{"formula": "monoclinic Cu1 La2 Si2(010)", "sg": "#12", "case": "film 6.3 angstroms in thickness", "xc": "HSE06", "theoretical band gap [eV]": 0.0}
{"formula": "monoclinic aluminum niobate(001)", "sg": "#13", "case": "film 9.7 angstroms in thickness", "xc": "MACE-MPA-0+D3(BJ) (machine-learned potential)", "surface energy [J/m²]": 1.4}
{"formula": "tetragonal Hg2 Rh1", "sg": "#123", "case": "neutral Hg antisite on the Rh site, supercell size: 24 atoms", "xc": "r2SCAN+SOC", "density of states within about 0.4 eV of the Fermi level [states/eV per atom]": 0.364}
{"formula": "Sc5SeS5", "sg": "C2/m", "case": "(100) surface, 16.4 Å film", "xc": "HSE06", "work function [eV]": 3.3}
{"formula": "Na2LiScCl6", "sg": "R3", "case": "neutral Cl vacancy (site 2 of 2), 40-atom cell, from the pure elements", "xc": "PBEsol", "formation energy [eV]": 4.1}
{"formula": "orthorhombic Co2 Sc5 Te1", "sg": "#69", "case": "vanadium on the Sc site (4-fold site), 1/20 substitution", "xc": "r2SCAN", "lattice constant a [Å]": 9.494, "lattice constant b [Å]": 9.586, "lattice constant c [Å]": 13.76, "mean distance from the doped site to its 4 nearest neighbours [Å]": 2.326, "change in volume per atom [%]": -1.473}
{"formula": "rhombohedral Co1 Ru5", "sg": "#155", "xc": "LDA", "density of states within about 0.4 eV of the Fermi level [states/eV per atom]": 0.969}
{"formula": "rhombohedral C3 O1 Sc8", "sg": "#166", "case": "W on the Sc site (next to 3 C), 1/16 substitution", "xc": "TM", "density of states within about 0.4 eV of the Fermi level [states/eV per atom]": 0.637}
{"formula": "tetragonal Al1 Co1 Ir1 Ta1", "sg": "#99", "case": "neutral vacancy on the Al sublattice, 32-atom cell, μi = μi(pure element)", "xc": "r2SCAN", "formation energy [eV]": 3.8}
{"formula": "tetragonal C4 Nb4 Ti1(001)", "sg": "#87", "case": "film 6.7 angstroms in thickness", "xc": "vdW-DF3-opt1", "surface energy [J/m²]": 2.0}
{"formula": "hexagonal C1 Cs1 F1 O3 Pb1", "sg": "#187", "case": "Tl on the Pb site, 1/6 substitution", "xc": "rSCAN", "remark": "doubtful: the cell's symmetry or starting geometry may have kept it from a lower structure", "theoretical widest gap near the Fermi level [eV]": 3.267, "theoretical gap between filled and empty levels [eV]": 0.000, "measured": "undoped C1 Cs1 F1 O3 Pb1 (P-6m2): band gap = 4.1 eV (experimental value quoted from Tran et al. 2014)"}
{"formula": "tetragonal Ag4 Cu1(110)", "sg": "#129", "case": "film 8.1 angstroms in thickness", "xc": "HSE06", "theoretical band gap [eV]": 0.0}